First-principles data

CuPt-ordered Ga₀.₅Al₀.₅As
functional: PBEsol
remark: without LO-TO splitting
highest-frequency Γ mode without LO–TO splitting: 358 cm⁻¹

K₂HgO₂ [I4/mmm, No. 139], under uniaxial strain of -0.5% in the [110] direction
functional: PBEsol
remark: without LO-TO splitting
highest-frequency Γ mode without LO–TO splitting: 615 cm⁻¹

TiCoBi [F4̄3m, No. 216]
functional: r2SCAN
remark: without LO-TO splitting
highest-frequency Γ mode without LO–TO splitting: 239 cm⁻¹

WTaCuAl₅ [P4/mmm, No. 123]
functional: SevenNet-l3i5 (machine-learned potential)
remark: without LO-TO splitting
highest-frequency Γ mode without LO–TO splitting: 356 cm⁻¹

ordered Si₀.₅Ge₀.₅ [P3m1, No. 156], (0001) in-plane biaxial strain of +2.4%
functional: GFN1-xTB (tight binding)
remark: without LO-TO splitting
highest-frequency Γ mode without LO–TO splitting: 390 cm⁻¹
observed: Si0.5Ge0.5 (diamond-type random alloy, Fd-3m): highest zone-centre phonon = 490 cm⁻¹ (film, 300 K, Raman scattering)

cubic ZrN, uniaxial [110] strain of -2.4%, laterally clamped
functional: SevenNet-l3i5 (machine-learned potential)
remark: without LO-TO splitting
highest-frequency Γ mode without LO–TO splitting: 495 cm⁻¹

ordered GaSe₀.₂₅S₀.₇₅ [Pm, No. 6]
functional: PBEsol
remark: without LO-TO splitting
highest-frequency Γ mode without LO–TO splitting: 378 cm⁻¹

HgIn [R-3m]
functional: PET-OMAD-S (machine-learned potential)
remark: without LO-TO splitting
highest-frequency Γ mode without LO–TO splitting: 134 cm⁻¹

ordered CdS₀.₅Se₀.₅ [P4/nmm, No. 129], at p = 1.5 GPa
functional: rVV10
remark: without LO-TO splitting
highest-frequency Γ mode without LO–TO splitting: 250 cm⁻¹

CoAu₃ [Pm3̄m, No. 221]
functional: PET-OMat-S (machine-learned potential)
remark: not the ground state; without LO-TO splitting
highest-frequency Γ mode without LO–TO splitting: 152 cm⁻¹

Pb4SSe3 [Pmm2]
functional: rev-vdW-DF2
remark: without LO-TO splitting
highest-frequency Γ mode without LO–TO splitting: 172 cm⁻¹

ordered Sn₀.₂₅Si₀.₇₅C [P4̄3m, No. 215]
functional: PBEsol
remark: without LO-TO splitting
highest-frequency Γ mode without LO–TO splitting: 782 cm⁻¹

Mn₂Fe₂CoNi₃ [P4mm, No. 99]
functional: MEAM (force field)
remark: without LO-TO splitting
highest-frequency Γ mode without LO–TO splitting: 266 cm⁻¹

Cd2Ga2O5 [P-3m1], at 2 GPa
functional: rev-vdW-DF2
remark: without LO-TO splitting
highest-frequency Γ mode without LO–TO splitting: 514 cm⁻¹

In8PAs6Sb [Pmm2]
functional: PET-OMAD-S (machine-learned potential)
remark: without LO-TO splitting
highest-frequency Γ mode without LO–TO splitting: 296 cm⁻¹

fluorite-type PtAl2 [Fm-3m], on the lattice of PtGa2
functional: r2SCAN
remark: without LO-TO splitting
highest-frequency Γ mode without LO–TO splitting: 289 cm⁻¹

zinc blende AlP [F4̄3m, No. 216]
functional: PET-OMAD-S (machine-learned potential)
remark: without LO-TO splitting
highest-frequency Γ mode without LO–TO splitting: 432 cm⁻¹
observed: zone-centre TO phonon = 13.2 THz

Ga₅AlN₆ [Cm, No. 8]
functional: GFN1-xTB (tight binding)
remark: without LO-TO splitting
highest-frequency Γ mode without LO–TO splitting: 517 cm⁻¹

PbCdSe₂ [Cm, No. 8]
functional: PET-OMAD-S (machine-learned potential)
remark: without LO-TO splitting
highest-frequency Γ mode without LO–TO splitting: 157 cm⁻¹

TaGe [F4̄3m, No. 216]
functional: rVV10
remark: without LO-TO splitting
highest-frequency Γ mode without LO–TO splitting: 234 cm⁻¹

D03 Fe₃Al
functional: PBEsol
remark: without LO-TO splitting
highest-frequency Γ mode without LO–TO splitting: 368 cm⁻¹

Ti3TaSi4 [Pmmm]
functional: MACE-MPA-0 (machine-learned potential)
remark: without LO-TO splitting
highest-frequency Γ mode without LO–TO splitting: 378 cm⁻¹

In₂GaN₃ [P3̄m1, No. 164], (101̄0) in-plane biaxial strain of +2.25%
functional: PW91
remark: without LO-TO splitting
highest-frequency Γ mode without LO–TO splitting: 525 cm⁻¹

RbNbSe3 [Amm2]
functional: PBEsol
remark: without LO-TO splitting
highest-frequency Γ mode without LO–TO splitting: 286 cm⁻¹